Calculated properties

DFT-r2SCAN gives NiCo2Al in P4/mmm a magnetization M of 0.78 μ_B/atom.
DFT-HSE06 gives AlZn2Sr2 in Immm a B_0 of 29 GPa.
SevenNet-l3i5 (machine-learned potential) predicts that ZnMgRbBO3Br2 in R3 has a G_H of 10.55 GPa, a VRH Young's modulus of 27.40 GPa, a C11 of 71.46 GPa, a C12 of 28.98 GPa, a C13 of 12.54 GPa and a C33 of 16.13 GPa.
MACE-MPA-0 (machine-learned potential) predicts that AgY2Cd in P4/mmm (+2.4% biaxial strain in the (001) plane, other dimensions held) has a strain-induced change in total energy of 11.19 meV atom⁻¹ and a direction-averaged in-plane stress σ_ip (positive for tension) of 2.818 GPa.
WC predicts that Cu3Ag2Ta in P4mm has a N(E) within ~0.2 eV of E_F of 0.501 states/eV per atom.
DFT-PBEsol gives CuNi3 in Fmmm a V/N of 10.6 Å³ per atom.
DFT-r2SCAN predicts that AlB2N3 in P-4m2 (+1.5% biaxial strain in the (001) plane, other dimensions held) has a calculated lowest direct band-gap energy E_dir of 3.822 eV.
DFT-HSE06 predicts that SrCuAgGeS3Se in P1 (at 8 GPa) (remark: doubtful: this method may have relaxed the cell to another structure than the given one) has a V/N of 19.6 Å³ per atom.
DFT-HSE06 predicts that iron(III) niobate in Pnc2 (on the lattice of ScNbO4) (remark: without LO-TO splitting) has an ω_max(Γ) of 815 1/cm. Measurements on unstrained FeNbO4 (monoclinic, ordered wolframite type, P2/c) find a highest zone-centre phonon of 818 cm⁻¹ (powder, Raman).
CHGNet 0.3.0 (machine-learned potential) gives Ga4BAs5 in I-4m2 (-2% uniaxial strain along [100]) (remark: without LO-TO splitting) an ω_max(Γ) of 526 1/cm.
WC gives Ba2SrS3 in P-3m1 a formation energy per atom of -2.34 eV/atom.
DFT-r2SCAN gives BaSr3I4Br4 in Pm a CBM effective mass of 0.50 m_e.
DFT-r2SCAN gives ordered AgCuAl3.5In0.5 in Fmm2 a theoretical density of 5.055 g/cm³, a mean NN distance of 2.512 Å, an a-axis length of 8.317 Å, a cell length b of 8.326 Å, a c-axis length of 12.27 Å and an average bond length from In to its 10 closest atoms of 2.855 Å.
HSE06+BSE gives SnLiCsF6 in P312 (on the lattice of CsLiTiF6) an E_b (lowest direct exciton) of 2.880 eV, an E_X (lowest bright state) of 5.628 eV and a refractive index at 589 nm including excitonic effects of 1.516.
DFT-PBEsol gives Cd3BeTe4 in P3m1 (remark: doubtful) a mean clamped-ion dielectric constant of 8.300 and a long-wavelength index of refraction (isotropic average) of 2.881.
OFR2 gives ScZn2 in P6/mmm (-3% biaxial strain in the (0001) plane) a V/N of 16.2 Å³ per atom.
DFT-r2SCAN gives ordered Mg0.5Zn0.5Hf0.5Ti0.5N2 in P2/m (+1.2% biaxial strain in the (001) plane) a longest Hf–X distance (X = first-shell neighbor) of 2.181 Å and a strain perpendicular to the (001) plane of -0.534 %.
DFT-r2SCAN gives V2SiO5 in I4_1/amd (-4.5% uniaxial strain along [001], other dimensions held) a magnetization M of 0.50 μ_B/atom.
DSH gives Pb2AgLiI6 in R3 (at 8 GPa) a calculated bandgap energy of 3.50 eV.
vdW-DF gives AlBaSr2 in P4mm a C13 of 17.08 GPa, a C33 of 20.22 GPa, a C44 of 13.85 GPa, a Hill-averaged Poisson ratio of 0.302, a longitudinal acoustic velocity (polycrystalline average) of 3.111 km/s and a transverse wave speed c_T in a polycrystalline solid of 1.658 km/s.
DFT-HSE06 gives AlBAs2 in P-4m2 a calculated bandgap energy of 1.39 eV.
optPBE-vdW gives vanadium aluminum carbide MAX phase in P6_3/mmc (-0.5% biaxial strain in the (10-10) plane) a N(E) within ~0.2 eV of E_F of 0.588 states/eV per atom, a strain-induced change in total energy of 0.734 meV atom⁻¹ and a direction-averaged in-plane stress σ_ip (positive for tension) of -1.872 GPa.
PET-OMat-S (machine-learned potential) gives α-IrV (+2.4% uniaxial strain along [010]) a V/N of 13.9 Å³ per atom. In the lab, unstrained IrV (Cmmm) shows a volume of 13.67 Å³/atom (diffraction).
MACE-MPA-0 (machine-learned potential) predicts that AgScBa2O4 in P4/mmm has a V/N of 18.4 Å³ per atom.
PET-OMat-S (machine-learned potential) predicts that ordered Si0.5Ge0.25Sn0.25 in Fmm2 (+0.5% uniaxial strain along [001]) has a strain-induced change in total energy of 0.070 meV atom⁻¹ and a σ (uniaxial, tension positive) of 0.274 GPa.
PET-OMAD-S (machine-learned potential) predicts that ZnRhV in P4/nmm (-2% biaxial strain in the (001) plane) has a lowest zone-center optical phonon frequency (negative if imaginary) of 99.27 1/cm.
optB88-vdW gives CuAgAl2C2O2Cl8 in P1 (remark: doubtful: it includes the strain energy of another functional's geometry) a formation energy per atom of -1.24 eV/atom.
DFT-PBEsol predicts that MoZnSrBaO6 in F-43m has a lowest zone-center optical phonon frequency (negative if imaginary) of -93.73 1/cm, a mean clamped-ion dielectric constant of 5.335, a long-wavelength index of refraction (isotropic average) of 2.310 and a Δn (n_e − n_o) of 0.000.
DFT-PBEsol gives Ga4In2P3Sb3 in P3m1 (on the lattice of In2Ga4As3Sb3) a lowest zone-center optical phonon frequency (negative if imaginary) of 30.32 1/cm.
DFT-PBEsol gives Ni3Sc2Y in P4/mmm a N(E) within ~0.2 eV of E_F of 0.674 states/eV per atom, a G_H of 43.46 GPa, a VRH Young's modulus of 115.1 GPa, a C11 of 165.5 GPa, a C12 of 77.53 GPa and a C13 of 80.03 GPa.
PET-OMAD-S (machine-learned potential) predicts that ScZrY2P2 in Immm (+1.6% biaxial strain in the (001) plane, other dimensions held) has a strain-induced change in total energy of 7.023 meV atom⁻¹ and a direction-averaged in-plane stress σ_ip (positive for tension) of 3.336 GPa.
DFT-HSE06 predicts that AgSc3Y2Se8 in R3m has a V/N of 27.0 Å³ per atom.